First-principles data

monoclinic O2S2Sb4SeTe [Cm, No. 8] was studied in HSE06+D3 (remark: without LO-TO splitting), where its highest zone-center phonon equals 618 cm⁻¹.

Within r2SCAN0, K2Hf3O6(O2) [P21/m] (remark: without LO-TO splitting) is found to have a highest zone-center phonon of 1011 cm⁻¹.

Within DFT-r2SCAN, orthorhombic GaNaTe2 [Pna2_1, No. 33] (remark: without LO-TO splitting) is found to have a highest zone-center phonon of 219 cm⁻¹.

Within DFT-r2SCAN, cubic TlInSe2 (thallium indium diselenide) [Fd-3m, No. 227] (remark: without LO-TO splitting) is found to have a highest zone-center phonon of 165 cm⁻¹.

Within r2SCAN+U, beta-tungsten trioxide [Pbcn, No. 60] (remark: without LO-TO splitting) is found to have a highest zone-center phonon of 1078 cm⁻¹.

Within DFT-r2SCAN, cubic Gd2W3O12 (gadolinium tungstate) [Ia-3d, No. 230] (remark: without LO-TO splitting) is found to have a highest zone-center phonon of 992 cm⁻¹.

Within DFT-HSE06, rhombohedral O6Pb2TeTi [R3, No. 146] (remark: without LO-TO splitting) is found to have a highest zone-center phonon of 789 cm⁻¹.

rhombohedral PbTiO3 (lead titanate) [R3m, No. 160] was studied in r2SCANh (remark: without LO-TO splitting), where its highest zone-center phonon equals 596 cm⁻¹. When PbTiO3 (tetragonal perovskite, P4mm) is measured, the highest zone-centre phonon is 626.8 cm⁻¹ (ceramic, 300 K, unpolarised Raman).